Computed values

* In₄TeSeS₂ [Cm, monoclinic]: PBEsol+D3(BJ) mean atomic volume 28.1 Å³/atom
* barium nickelate (BaNiO₃) [P6₃mc, hexagonal], +2.4% uniaxial strain along [1-100]: DFT (r2SCAN) (remark: doubtful) mean atomic volume 13.4 Å³/atom [observed: unstrained BaNiO3 (P63mc): volume 13.20 Å³/atom (diffraction)]
* YScGe2O7 [C2]: DFT (PBEsol) mean atomic volume 13.0 Å³/atom
* NaGdSe₂ [R3̄m, rhombohedral]: PBEsol0 mean atomic volume 25.5 Å³/atom
* gold(III) fluoride (AuF₃) [R3̄m, rhombohedral]: PET-OMAD-S (machine-learned potential) mean atomic volume 17.9 Å³/atom
* Zr₃Se₂Te₄ [P3̄m1, trigonal]: HSE06+D3(BJ) mean atomic volume 26.4 Å³/atom
* InHfZn [I4mm, tetragonal]: DFT (r2SCAN) mean atomic volume 19.3 Å³/atom
* SrCaAuSb [I-4m2]: PET-OMAD-S (machine-learned potential) mean atomic volume 27.2 Å³/atom
* LaGa₂Al₂ [I4/mmm, tetragonal]: DFT (r2SCAN) mean atomic volume 20.3 Å³/atom
* W₂SiGe [P2/m, monoclinic]: PET-OMAD-S (machine-learned potential) mean atomic volume 14.9 Å³/atom
* MgTlBi [F4̄3m, cubic]: r2SCAN+D3(BJ) mean atomic volume 29.4 Å³/atom
* CsKF₂ [R3̄m, rhombohedral]: DFT (PBEsol) mean atomic volume 22.2 Å³/atom
* 3R-molybdenum diselenide, +1.5% uniaxial strain along [11-20]: r2SCAN+D3(BJ) mean atomic volume 20.6 Å³/atom
* InAl₂Ga₄P₄Sb₃ [Cm, monoclinic]: hybrid DFT (HSE06) mean atomic volume 24.4 Å³/atom
* AuSiAs [R3m], -3% uniaxial strain along [11-20]: PET-OMAD-S (machine-learned potential) mean atomic volume 21.7 Å³/atom
* Ca₂SnTe₃ [P3̄m1, trigonal]: DFT (PBEsol) (remark: doubtful: it relaxed to a cell whose proportions differ from the given one's by over 8%) mean atomic volume 31.5 Å³/atom